DFT (PBEsol) predicts that B1 Ga1 O2 S1 (Ima2, orthorhombic) has a volume of 13.3 Å³/atom.
PBE+U gives Ag2 Eu2 Ge3 (Cmcm, orthorhombic) a volume of 23.2 Å³/atom.
CHGNet 0.3.0 (machine-learned potential) gives 2H-Si (-1.2% uniaxial deformation along [1-100]) a volume of 20.3 Å³/atom. As measured, unstrained Si (Fd-3m) has a volume of 20.02 Å³/atom (298 K, diffraction).
SevenNet-0 (machine-learned potential) gives CrTiHfN3 (P3m1) (-2% biaxial strain in the (0001) plane) a volume of 10.2 Å³/atom.
SevenNet-l3i5 (machine-learned potential) gives Hf1 O6 Zr2 (P-3m1, trigonal) (at 2 GPa) a volume of 11.1 Å³/atom.
DFT (PBEsol) gives CoPt2NiSi4 (Pm) (+1% uniaxial strain along [001]) a volume of 13.2 Å³/atom.
DFT (PBEsol) gives Bi1 S3 (R3m, rhombohedral) a volume of 24.5 Å³/atom.
TPSS gives Hf2 O10 Zr3 (R-3m, rhombohedral) (at 4 GPa) a volume of 10.8 Å³/atom.
DFT (PBE) gives Cl3 P3 Pb2 Ti2 (P-6m2, hexagonal) (at 0.5 GPa) a volume of 21.1 Å³/atom.
PET-OMat-S+D3(BJ) (machine-learned potential) predicts that Nb2 Sb3 Ta1 (Cm, monoclinic) has a volume of 20.8 Å³/atom.
PET-MAD-S 1.6 (machine-learned potential) predicts that rammelsbergite (NiAs2) (Pnnm) has a volume of 16.3 Å³/atom. As measured, it has a volume of 16.29 Å³/atom (diffraction).
DFT (PBE) predicts that Hg1 N2 Sn2 (P4mm, tetragonal) has a volume of 21.1 Å³/atom.
BLYP+D3(BJ) predicts that HgTe (F-43m) has a volume of 34.3 Å³/atom. When it is measured, the volume is 33.85 Å³/atom (diffraction).
DFT (PBEsol) gives tetragonal LaC<sub>2</sub> (I4/mmm, tetragonal) a volume of 16.5 Å³/atom. In experiments on it, the volume is 16.95 Å³/atom (diffraction).
LAK predicts that ZrTaC2 (P4/mmm) has a volume of 12.2 Å³/atom.
MACE-MPA-0+D3(BJ) (machine-learned potential) gives Mg1 O4 Sn1 Zn2 (P-42m, tetragonal) a volume of 13.7 Å³/atom.
DFT-LDA predicts that Bi2Te3-type In<sub>2</sub>Te<sub>3</sub> has a volume of 29.3 Å³/atom. In the lab, In2Te3 (F-43m) shows a volume of 35.18 Å³/atom (diffraction).
WC gives ZnPtF6 (R-3) (-1% uniaxial strain along [11-20]) a volume of 12.2 Å³/atom. Experiment gives unstrained ZnPtF6 (R-3) a volume of 12.37 Å³/atom (diffraction).
PET-OMat-S+D3(BJ) (machine-learned potential) gives In6 S2 Se3 Te4 (Cm, monoclinic) a volume of 29.4 Å³/atom.
PBE+U gives Ba1 Fe2 N2 O8 (P1, triclinic) a volume of 11.5 Å³/atom.
r2SCAN meta-GGA predicts that O2 Sn1 Zn1 (P-4m2, tetragonal) has a volume of 15.0 Å³/atom.
SevenNet-0 (machine-learned potential) predicts that Mg1 O2 Pd1 (Pmna, orthorhombic) has a volume of 12.5 Å³/atom.
SevenNet-0 (machine-learned potential) predicts that Mo1 P2 (C2/m, monoclinic) has a volume of 14.7 Å³/atom.
r2SCAN meta-GGA gives simple cubic Sb a volume of 29.3 Å³/atom. In experiments on it, the volume is 31.55 Å³/atom (diffraction).
PET-OMat-S (machine-learned potential) gives collapsed tetragonal CaFe<sub>2</sub>As<sub>2</sub> (I4/mmm, tetragonal) (-2.4% equibiaxial strain in (110)) a volume of 16.0 Å³/atom.
rev-vdW-DF2 predicts that PtTe2 (P-3m1) has a volume of 26.3 Å³/atom. In experiments on it, the volume is 24.43 Å³/atom (diffraction).
rev-vdW-DF2 gives Bi2 Sn1 Te4 (I-4m2, tetragonal) a volume of 36.6 Å³/atom.
PET-OMAD-S (machine-learned potential) predicts that InGaAs2 (C2) (P-4m2 order) has a volume of 25.4 Å³/atom.
DFT-LDA gives Ge3 S2 Sn2 Te3 (Cm, monoclinic) (-2.4% uniaxial deformation along [010]) a volume of 24.8 Å³/atom.
WC gives ReO3-type AlF<sub>3</sub> (-1% equibiaxial strain in (001)) a volume of 11.7 Å³/atom. Experimentally, unstrained AlF3 (R-3c) has a volume of 10.90 Å³/atom (diffraction).
DFT (PBEsol) gives C2 Hf4 N3 Ti1 (R3m, rhombohedral) (+0.75% uniaxial deformation along [0001]) a volume of 11.4 Å³/atom.
SevenNet-0 (machine-learned potential) predicts that Fe1 Mn1 Ni1 (Cm, monoclinic) (+1.5% uniaxial deformation along [010]) has a volume of 10.7 Å³/atom.